Computed values

PBEsol gives Cs2RbIrF6 in I4/m a theoretical band gap of 2.4 eV.

mBEEF predicts that Hf2Cu2PbSiAs2 in P-4m2 has a theoretical band gap of 0.0 eV.

optB86b-vdW predicts that Y2ZrO3 in P-3m1 has a theoretical band gap of 0.0 eV.

HSEsol gives CaAl2S4 in I422 (-1.6% strain applied along the [100] axis) a theoretical band gap of 4.4 eV. When unstrained CaAl2S4 (Fddd) is measured, the band gap is 4.83 eV (single crystal, 13 K, optical absorption).

HSE06 gives In2Al3NP4 in R3m (keeping the Ga2Al3NP4 lattice) a theoretical band gap of 0.6 eV.

LDA predicts that AgScSe2 in P3m1 (keeping the AgAlSe2 lattice) has a theoretical band gap of 0.5 eV.

r2SCAN gives Au8In2Bi in P-1 ((100)-plane biaxial strain: -0.8%) a theoretical band gap of 0.0 eV.

HSE06 gives Zn3InAlSe6 in R3 a theoretical band gap of 2.3 eV.

r2SCAN+D3(BJ) predicts that Cu2SnTe3 in Imm2 has a theoretical band gap of 0.0 eV.

optB88-vdW predicts that SrPdIn3Ga in Cm (-0.5% strain applied along the [010] axis) has a theoretical band gap of 0.0 eV.

r2SCAN predicts that ScSi2 in Cmcm (keeping the ScGe2 lattice) has a theoretical band gap of 0.0 eV.

rSCAN predicts that ScBN2 in C2/m (+2% strain applied along the [100] axis) has a theoretical band gap of 0.0 eV.

PBEsol predicts that Lu2Mo2C3 in C2/m ((001)-plane biaxial strain: -0.75%) has a theoretical band gap of 0.0 eV.

r2SCAN+rVV10 predicts that Ba6Bi3O2 in I4/mmm has a theoretical band gap of 0.0 eV.

rev-vdW-DF2 predicts that UPt2In in I4/mmm (ε_biax = +3% in the (001) plane, all other strains zero) has a theoretical band gap of 0.0 eV.

HSE06 predicts that Ni2B3 in P63/mmc has a theoretical band gap of 0.0 eV.

HSE06 gives In2Al5P5Sb2 in R3m a theoretical band gap of 0.9 eV.

HSE06 gives BaGa4O7 in Pmn21 (+1% biaxial strain in the (001) plane) a theoretical band gap of 4.6 eV.

LDA gives AlB2N3 in Cm (at 3 GPa) a theoretical band gap of 2.1 eV.

HSE06 predicts that B7N3As2Sb2 in R3m has a theoretical band gap of 0.0 eV.

LDA gives Pb3Hg2S5 in R3m a theoretical band gap of 0.6 eV.

HSE06+D3 predicts that C2Cl4N3P in Cmcm (-1% uniaxial strain along [001]) has a theoretical band gap of 5.0 eV.

PBEsol+DMFT predicts that V3PtB4 in Pmmm has a theoretical band gap of 0.0 eV.

HSE06 predicts that GeTe3 in P4/mmm has a theoretical band gap of 0.0 eV.

HSE06+D3 predicts that C6H12N3OP in R3m (at 4 GPa) has a theoretical band gap of 5.5 eV.

LDA gives PtMoSe4 in C2/m a theoretical band gap of 0.0 eV.

HSE06 predicts that Ir7NiGe4 in C2/m has a theoretical band gap of 0.0 eV.

r2SCAN predicts that Ca3Ga3Sn2VO14 in P321 has a theoretical band gap of 2.1 eV.

PBEsol predicts that SrHg2Ga2 in P4/nmm (ε_biax = +2% in the (110) plane, all other strains zero) has a theoretical band gap of 0.0 eV.

HISS predicts that UAu4Al in F-43m has a theoretical band gap of 0.0 eV.

HSE06 predicts that TiPt5P in P4/mmm has a theoretical band gap of 0.0 eV.

r2SCAN predicts that ordered In0.25Ga0.75P0.5Sb0.5 in Cmm2 has a theoretical band gap of 0.2 eV.